1. HfZrSe2Te2 in P3m1, neutral Se vacancy (next to 3 Zr), 24-atom simulation cell: PBE+D3(BJ) average DOS within approximately ±0.4 eV of the Fermi level 0.380 states/eV per atom
2. 6R-TaS2 in R3m: PBE+D3(BJ) volume 18.4 Å3/atom [lab value: TaS2 (Fmm2): volume = 35.06 Å³/atom (diffraction)]
3. (11-20)-oriented PbSnSSe surface in R3m, 8.4 Å thick layer: HSE06@PBE calculated band gap 1.40 eV
4. NbFeSb in F-43m, neutral Sb-on-Nb antisite, 24-atom cell, from the pure elements: PET-OMat-S+D3(BJ) (machine-learned potential) E_f 1.56 eV